Calculated properties

We ran PBE on a sheet of HfSSe and found that its ionization potential is 5.81 eV.
We ran r2SCAN on a sheet of Zr2TaNbS4Se4 (both in-plane lattice constants changed by +0.75%) and found that its energy relative to the unstrained cell is 1.179 meV/atom and its mean in-plane stress, positive in tension is 0.725 N/m.
We ran LAK on ZrWN2 [No. 123] (P = 3 GPa) and found that its density of states within about 0.2 eV of the Fermi level is 0.476 states/eV per atom and its mean Fermi velocity is 6.295 10⁵ m/s.
When Na2Bi2S3Te [No. 8] (uniaxially strained by -0.8% along [100]) is calculated with PBE, the volume is 26.5 Å³ per atom.
When Sc4InAl3N8 [No. 12] (uniaxially strained by +0.5% along [100]) is calculated with PBE, the longest distance from Al to its first shell of neighbours is 2.336 Å and the mean transverse strain is -0.122 %.
When Pd2SeTe [P-6m2] (+2% biaxial strain in the (0001) plane) is calculated with PET-MAD-S 1.6 (machine-learned potential) (remark: without LO-TO splitting), the top optical phonon is 180 cm⁻¹.
We ran PBE+D4 on ordered In0.5Ga0.5N [No. 115] (uniaxially strained by +1% along [110]) and found that its volume is 13.5 Å³ per atom.
We ran rVV10 on NiO (nickel oxide) [No. 225] (remark: not the ground state) and found that its density of states within about 0.4 eV of the Fermi level is 0.476 states/eV per atom, its spin polarisation near the Fermi level is -4.25 % and its largest spin moment on one atom is 1.493 μB. Experimentally, NiO (Fm-3m) has an ordered moment of 1.77 μB (rocksalt (cubic), antiferromagnetic, for Ni).
When a sheet of WReSe4 is calculated with PBEsol, the work function is 4.70 eV.
We ran MACE-MPA-0 (machine-learned potential) on orthorhombic calcium bromide (+2.4% equibiaxial strain in (100)) and found that its lowest optical phonon at the zone centre (negative if imaginary) is 16.36 cm⁻¹.
We ran PBEsol on Hf3Nb3Si2 [No. 155] and found that its density is 10.31 g/cm³, its mean distance to the nearest neighbour is 2.662 Å, its lattice constant a is 7.340 Å, its lattice constant c is 9.015 Å and its mean distance from the Hf site to its 14 nearest neighbours is 3.026 Å.
We ran PBE on YNi2B2 [No. 15] and found that its lattice constant a is 8.392 Å, its lattice constant b is 5.277 Å, its lattice constant c is 6.847 Å and its β of the conventional cell is 126.9 °.
When ordered In0.5Ga0.5Te [No. 156] is calculated with HSE06@PBE, the theoretical band gap is 0.53 eV.
When A15 Ta3Au [Pm-3n] (+3% biaxial strain in the (110) plane, other dimensions held) is calculated with WC, the density of states within about 0.2 eV of the Fermi level is 1.430 states/eV per atom.
We ran PBEsol on MgCdGe2O6 [No. 146] (remark: doubtful: it includes the strain energy of another functional's geometry) and found that its energy of formation is -1.85 eV per atom.
We ran r2SCAN+rVV10 on Sr2ZrTiO6 [No. 38] and found that its theoretical smallest direct gap is 3.522 eV.
When a sheet of MoVS4 (+1.6% uniaxial strain in its plane, at right angles to a shortest lattice vector) is calculated with revPBE, the density of states within about 0.2 eV of the Fermi level is 0.518 states/eV per atom.
We ran HSE06@PBE on cubic CsPbBr3 [Pm-3m] (+4.5% shear strain between [110] and [001]) and found that its theoretical smallest direct gap is 1.915 eV.
We ran CHGNet 0.3.0+D3(BJ) (machine-learned potential) on Sc2AlN3 [No. 71] ((001)-plane biaxial strain: +3%, cell clamped out of plane) and found that its lowest optical phonon at the zone centre (negative if imaginary) is -68.26 cm⁻¹.
When BaSrHfTiO6 [No. 216] (P = 5 GPa) is calculated with PBE+U, the theoretical smallest direct gap is 2.975 eV.
When SnSi2Ge3 [No. 44] (uniaxially strained by +1% along [001]) is calculated with optB88-vdW (remark: doubtful: the gap is so narrow that the bands may be crossed or inverted), the theoretical smallest direct gap is 0.115 eV.
We ran WC on BiSbN2Cl2 [Cmmm] (at 3 GPa) and found that its theoretical band gap is 0.00 eV.
We ran PBEsol on Li2TaNbSe6 [No. 83] and found that its density is 5.664 g/cm³, its mean distance to the nearest neighbour is 2.591 Å, its lattice constant a is 6.678 Å, its lattice constant c is 5.005 Å and its mean distance from the Se site to its 2 nearest neighbours is 2.530 Å.
We ran PBE on SrZrSi2 [No. 38] ((001)-plane biaxial strain: +1%, cell clamped out of plane) (remark: doubtful: it includes the strain energy of another functional's geometry) and found that its energy relative to the unstrained cell is -4.715 meV/atom.